Computed values

PbGeBr<sub>4</sub> (C2/m) by LDA (remark: without LO-TO splitting) -> highest Γ-point phonon frequency 173 cm-1
WGa8 (I4/mmm) by PBEsol (remark: without LO-TO splitting) -> highest Γ-point phonon frequency 177 cm-1
CdS (P63mc) by PBEsol (remark: without LO-TO splitting) -> highest Γ-point phonon frequency 297 cm-1 [lab value: CdS (F-43m): highest zone-centre phonon = 246 cm⁻¹ (film, 4.1 nm, 100 K, in situ resonant Raman)]
HfPdFeGa (F-43m) by PBEsol (remark: not the ground state; without LO-TO splitting) -> highest Γ-point phonon frequency 185 cm-1
Pb<sub>3</sub>CdTe<sub>4</sub> (P-43m) by GFN1-xTB (tight binding) (remark: without LO-TO splitting) -> highest Γ-point phonon frequency 152 cm-1
ordered Sr<sub>0.5</sub>Ca<sub>1.5</sub>CoAgN (Fmmm) by SevenNet-0 (machine-learned potential) (remark: without LO-TO splitting) -> highest Γ-point phonon frequency 874 cm-1
UGa<sub>2</sub> (P6/mmm) by r2SCAN (remark: doubtful: the cell's symmetry or starting geometry may have kept it from a lower structure; without LO-TO splitting) -> highest Γ-point phonon frequency 164 cm-1
MgY<sub>2</sub>GaO (P4/mmm) by MACE-MPA-0 (machine-learned potential) (remark: without LO-TO splitting) -> highest Γ-point phonon frequency 351 cm-1
YPdAl<sub>5</sub> (P4/mmm) by PET-OMAD-S (machine-learned potential) (remark: without LO-TO splitting) -> highest Γ-point phonon frequency 325 cm-1
MnGe4Se5 (I4) by PET-OMat-S (machine-learned potential) (remark: not the ground state; without LO-TO splitting) -> highest Γ-point phonon frequency 163 cm-1
NiAgCu<sub>2</sub> (P2/m) by EAM (force field) (remark: without LO-TO splitting) -> highest Γ-point phonon frequency 252 cm-1
CsBe<sub>4</sub>Sb<sub>3</sub> (P4/mmm) by SevenNet-0 (machine-learned potential) (remark: without LO-TO splitting) -> highest Γ-point phonon frequency 433 cm-1